Computed values

compound	symmetry	system	experiment	functional	result
Ag	Im-3m	-	Ag (Fm-3m): volume 17.05 Å³/atom (293 K, diffraction)	SevenNet-0 (machine-learned potential)	atomic volume 18.1 Å^3/atom
Ba2RuNbO6	P4/mmm, No. 123	under biaxial strain of +1.6% in the (110) plane	-	MACE-MPA-0 (machine-learned potential)	atomic volume 14.3 Å^3/atom
VWO5	I4mm, No. 107	-	-	LDA	near-Fermi-level density of states (DOS, window half-width ≈ 0.2 eV) 0.295 states/eV per atom
alpha-aluminium oxide	R-3c, No. 167	at 15 GPa	-	PBEsol	volume change -5.352 %